DFT (PBE) run on VWMoSi6 [#42], (100) face, 6.8 Å slab finished: near-Fermi-level density of states (DOS, window half-width ≈ 0.2 eV) = 0.901 states/eV per atom
PBE+D3(BJ) run on ordered Sb2S0.5SeTe1.5 [#8] finished: formation energy per atom = -0.23 eV per atom
MACE-MPA-0 (machine-learned potential) run on PtSeTe [#156], (11-20) face, 5.9 Å slab finished: surface energy σ = 0.66 J/m2
DFT (PBEsol) run on In2AlAs2Sb [Imm2] finished: lowest ω_opt(Γ) (< 0 if imaginary) = 45.15 cm^-1
SevenNet-0 (machine-learned potential) run on Pb6SiO8 [#186], neutral silicon antisite on the lead site (site 1 of 2), 30-atom supercell, elemental reference states finished: E_form = -1.02 eV
WC run on InGa2PAs2 [#44], (100) face, 8.1 Å slab finished: ionisation energy = 5.13 eV
DFT-LDA run on MgGa3 [#194], neutral hydrogen interstitial defect, supercell of 24 atoms, under magnesium-rich conditions (remark: doubtful: it includes the strain energy of another functional's geometry) finished: E_form = 0.26 eV
DFT (PBEsol) run on bcc Fe, (110) face, 5.9 Å slab (remark: doubtful) finished: near-Fermi-level density of states (DOS, window half-width ≈ 0.2 eV) = 1.174 states/eV per atom
DFT (PBEsol) run on HfThSi2O8 [I-4m2], P substituting for O (site 1 of 2), 1 in 24 finished: cell length a = 6.925 Å, c-axis length = 6.230 Å, average distance from the impurity site to its closest neighbour = 2.113 Å, atomic volume change ΔΩ/Ω0 = 3.283 %
WC run on Sr2CoMnO5 [#123] finished: highest spin magnetic moment among all atomic sites = 2.894 μB
DFT (PBE) run on ordered In0.25Ga0.25Al0.5N [#82] finished: volume = 12.1 Å3/atom
PBE+D3(BJ) run on ordered CuIn0.5Ga0.5O2 [#164], mercury-for-indium substitution, 1 out of 4 (remark: doubtful: the run may have ended in a false, metastable or unconverged electronic or spin state) finished: net spin magnetisation per cell = 0.011 μB, highest spin magnetic moment among all atomic sites = 0.001 μB
r2SCAN meta-GGA run on PbSnSSe [#160], (11-20) face, 4.3 Å slab finished: ionisation energy = 4.90 eV
PET-OMat-S (machine-learned potential) run on TiIrSi2 [#31], (100) face, 7.9 Å slab finished: surface energy σ = 1.34 J/m2
MACE-MPA-0 (machine-learned potential) run on Sc3V3Tl2C2 [#115] finished: formation energy per atom = -0.27 eV per atom
DFT (PBE) run on GeSiCSn [R3m], (11-20) surface, 3.7 Å film finished: ionisation energy = 4.78 eV
DFT-LDA run on L10 PdAu [#123] finished: directionally averaged bare plasma frequency = 6.560 eV, intraband plasma frequency ωp (E ∥ ab) = 6.766 eV, c-axis unscreened plasma energy = 6.128 eV, (ρλ)_avg over directions = 9.240 10⁻¹⁶ Ω m², in-plane ρλ product = 8.255 10⁻¹⁶ Ω m², bulk resistivity × MFP, c direction = 12.13 10⁻¹⁶ Ω m²
rev-vdW-DF2 run on TaWS4 [#187], niobium-for-tantalum substitution, 1 out of 4 finished: cell length a = 3.244 Å, c-axis length = 12.27 Å, average of the 6 shortest interatomic distances from the doping site = 2.464 Å, atomic volume change ΔΩ/Ω0 = -0.094 %
HSE06 hybrid DFT run on CuPt-ordered InAlP2 [R3m] finished: calculated Eg^dir = 2.279 eV [measured: In0.5Al0.5P (zincblende random alloy, F-43m): smallest direct gap = 2.6 eV (film, low-temperature optical absorption)]
RPBE run on HfTiSi2 [Pmc21], (010) surface, 10.3 Å film finished: work function = 3.53 eV
PET-MAD-S 1.6 (machine-learned potential) run on WSi2C3 [#156], nitrogen-for-carbon substitution (site 4 of 6), 1 out of 24 finished: energy of substitution = -1.46 eV
DFT-LDA run on Cu3Au-type MnPt3, (111) face, 6.7 Å slab finished: near-Fermi-level density of states (DOS, window half-width ≈ 0.2 eV) = 1.225 states/eV per atom, spin polarization around the Fermi energy = 16.53 %, highest spin magnetic moment among all atomic sites = 3.654 μB
HSE06@PBE run on Sn3S2Se4 [#12] finished: calculated Eg^dir = 1.802 eV
DFT (PBEsol) run on calcite-type AlBO3, lead-for-aluminum substitution, 1 out of 8 finished: calculated largest eigenvalue gap in the neighborhood of the Fermi level = 3.849 eV, calculated HOMO-LUMO energy gap ΔEHL = 0.133 eV
r2SCAN meta-GGA run on TiNbO4 [I-4m2], Hf substituting for Ti, 1 in 5 (remark: doubtful) finished: near-Fermi-level density of states (DOS, window half-width ≈ 0.4 eV) = 0.327 states/eV per atom, spin polarization around the Fermi energy = 62.08 %
PBE+D3(BJ) run on ordered YBiSe1.5Te1.5 [#8] finished: avg. interlayer spacing = 9.910 Å
HSE03 run on SnSe2, sheet finished: electron affinity (EA) = 5.22 eV
DFT (PBE) run on CoNiGeSi [#26], (010) face, 5.8 Å slab (remark: doubtful: it includes the strain energy of another functional's geometry) finished: surface energy σ = 2.32 J/m2
DFT (PBEsol) run on α-Ti3O5 finished: cell length a = 3.759 Å, unit cell dimension b = 9.742 Å, c-axis length = 9.905 Å, crystallographic density Dx = 4.095 g/cm³, ⟨dNN⟩ = 1.922 Å, min. internuclear distance = 1.895 Å [measured: a = 3.747, b = 9.465, c = 9.715 Å (diffraction, on the paper's own axes); Ti3O5 (monoclinic, C2/m): density = 4.24 g/cm³ (X-ray density)]
DFT (PBE) run on ordered Si1.5Ge0.5N2O [#1] finished: volume = 12.7 Å3/atom
DFT (PBE) run on V2NbTa2C5 [#71], (010) face, 4.4 Å slab finished: work function = 3.50 eV
DFT (PBEsol) run on ordered Cd0.75Hg0.25S0.5Se0.5 [#25], antimony-for-sulfur substitution (next to 2 Cd and 2 Hg), 1 out of 8 finished: energy of substitution = 1.87 eV